Crystal & Symmetry & System & Method & Remark & Result & experiment \\
\hline
ordered Sn0.5Ge0.5Se0.5Te0.5 & R3m, #160 & +3% biaxial strain in the (0001) plane, other dimensions held & MACE-MPA-0 (machine-learned potential) & - & strain energy 12.98 meV per atom; ⟨σ∥⟩ (tension positive) 2.296 GPa & - \\
ScIn2AlO6 & Cm, #8 & +1% uniaxial strain along [100], other dimensions held & GGA-PBE & - & average nearest-neighbor distance 1.961 Å; minimum first-shell distance around In 2.016 Å; maximum first-shell bond length around indium 2.316 Å & - \\
ordered MgGe0.5Sn0.5O3 & Cc, #9 & - & r²SCAN & - & formation enthalpy -2.22 eV/atom & - \\
HfTiWN3 & P3m1 & - & r²SCAN & doubtful: it includes the strain energy of another functional's geometry & formation enthalpy -1.26 eV/atom & - \\
PbZnS2 & P3m1, #156 & - & revPBE & - & orientationally averaged effective hole mass (harmonic average) 0.673 m0 & - \\
Ni3Sn2Sb2 & C2/m & -1% biaxial strain in the (001) plane & GGA-PBEsol & - & DOS near EF (about ±0.2 eV) 0.439 states/eV per atom & - \\
LiCuCl2 & R-3m, #166 & at 6 GPa & PW91 & - & computed electronic band gap 2.25 eV & - \\
GeSe & - & two-dimensional structure, +3% biaxial strain in its plane & GGA-PBE & without LO-TO splitting & highest-frequency Γ mode without LO–TO splitting 238 cm-1 & - \\
NaLiV2O6 & C2/c & -2% biaxial strain in the (001) plane & GGA-PBEsol & - & V/N 13.1 Å^3/atom & unstrained NaLiV2O6 (C2/c): volume = 13.27 Å³/atom (diffraction) \\
ordered Hf0.5Zr0.5GeO4 & Pm, #6 & - & SevenNet-0 (machine-learned potential) & - & bulk modulus 97 GPa & - \\
LuGa2AlO6 & Cm, #8 & - & SevenNet-l3i5 (machine-learned potential) & - & V/N 11.8 Å^3/atom & - \\
c-ZrO2 & - & - & DFT-LDA & - & CBM effective mass 0.73 m0 & - \\
CoNbSi2 & Pmmm, #47 & - & GGA-PBE & - & DOS near EF (about ±0.2 eV) 0.761 states/eV per atom; average electron speed at the Fermi level 3.039 10⁵ m/s & - \\
ordered W0.5Mo0.5Se1.75Te0.25 & P3m1, #156 & - & PBE+D3(BJ) & - & orientationally averaged effective hole mass (harmonic average) 1.308 m0 & - \\
NbSiC2 & P63mc, #186 & - & AM05 & - & DOS near EF (about ±0.2 eV) 0.409 states/eV per atom & - \\
Cu2S & I41/amd & +0.75% biaxial strain in the (001) plane & PET-MAD-S 1.6 (machine-learned potential) & - & strain energy 0.444 meV per atom; ⟨σ∥⟩ (tension positive) 0.636 GPa & - \\
ferroelectric orthorhombic HfO2 & - & - & GGA-PBEsol & - & a 5.223 Å; lattice parameter b 5.018 Å; cell length c 5.041 Å; density ρ 10.58 g/cc; average nearest-neighbor distance 2.061 Å; minimum first-shell distance around O 2.033 Å & HfO2 (tetragonal, P42/nmc): density = 10 g/cm³ \\
Hg2BeTe3 & Imm2, #44 & - & PET-OMat-S (machine-learned potential) & without LO-TO splitting & highest-frequency Γ mode without LO–TO splitting 425 cm-1 & - \\
ordered Ge0.3125Si0.6875 & Pm, #6 & -0.5% biaxial strain in the (001) plane & GFN1-xTB (tight binding) & - & orientationally averaged effective hole mass (harmonic average) 0.248 m0; strain energy 0.609 meV per atom; ⟨σ∥⟩ (tension positive) -0.865 GPa & - \\
NbP & I41md, #109 & -1% biaxial strain in the (001) plane & GGA-PBEsol & - & V/N 15.4 Å^3/atom & - \\
MgZn2S3 & Cm & Imm2 order & r²SCAN & - & a 6.711 Å; lattice parameter b 11.62 Å; cell length c 3.866 Å; density ρ 3.388 g/cc; average nearest-neighbor distance 2.350 Å & - \\
awaruite (Ni3Fe) & - & - & revPBE & - & V/N 11.3 Å^3/atom & volume = 11.14 Å³/atom (diffraction) \\
TiVO4 & - & two-dimensional structure, +1.5% uniaxial strain in its plane, at right angles to a shortest lattice vector, other dimensions held & GGA-PBEsol & - & average nearest-neighbor distance 1.939 Å; thickness d from the bottommost to the topmost atom 1.920 Å; minimum first-shell distance around Ti 1.950 Å; maximum first-shell bond length around titanium 1.987 Å & - \\
Zn4InCrO7 & P63/mmc, #194 & - & PBE+U & - & magnetic moment per atom 0.23 μB/atom & - \\